DFT results

Calculations on ordered Ga0.5Al0.5As0.5Sb0.5 (Pmm2, No. 25) with SevenNet-0+D3(BJ) (machine-learned potential) (remark: without LO-TO splitting) yield a highest zone-center phonon frequency of 313 cm-1.
Calculations on ordered Mg0.5Zn0.5SnO3 (R3, No. 146) with SevenNet-0 (machine-learned potential) (remark: without LO-TO splitting) yield a highest zone-center phonon frequency of 585 cm-1.
With GGA-PBEsol, we obtain for Ba2PbHfO6 (Fm-3m, No. 225) (remark: without LO-TO splitting) a highest zone-center phonon frequency of 761 cm-1.
Calculations on KHgSb (P63/mmc, No. 194) with LDA (remark: without LO-TO splitting) yield a highest zone-center phonon frequency of 141 cm-1.
Calculations on BaCdC2O6 (R-3m, No. 166) with MACE-MPA-0 (machine-learned potential) (remark: without LO-TO splitting) yield a highest zone-center phonon frequency of 1369 cm-1.
With SevenNet-l3i5 (machine-learned potential), we obtain for ordered Al0.5In1.5O3 (Pm, No. 6) (remark: without LO-TO splitting) a highest zone-center phonon frequency of 707 cm-1.
With r²SCAN, we obtain for Ba2ScTaO6 (P4/mmm, No. 123) (remark: without LO-TO splitting) a highest zone-center phonon frequency of 757 cm-1.
With GGA-PBE, we obtain for tau-AlMn (remark: without LO-TO splitting) a highest zone-center phonon frequency of 328 cm-1.
With PET-OMat-S (machine-learned potential), we obtain for a 2D form of ordered VCl1.5Br1.5 (remark: without LO-TO splitting) a highest zone-center phonon frequency of 316 cm-1.
With GGA-PBEsol, we obtain for rock-salt ScN (+2% (001) biaxial strain, out-of-plane dimension fixed) (remark: without LO-TO splitting) a highest zone-center phonon frequency of 314 cm-1. Experimentally, ScN (Fm-3m) has a highest zone-centre phonon of 340.7 cm⁻¹ (film, spectroscopic ellipsometry).
With GGA-PBEsol, we obtain for KNaI2 (R-3m) (+3% biaxial strain in the (0001) plane, other dimensions held) (remark: without LO-TO splitting) a highest zone-center phonon frequency of 139 cm-1.
Calculations on ordered Ge0.375Si0.625 (Cmm2, No. 35) (+1.6% axial strain in the [010] direction) with AM05 (remark: without LO-TO splitting) yield a highest zone-center phonon frequency of 480 cm-1.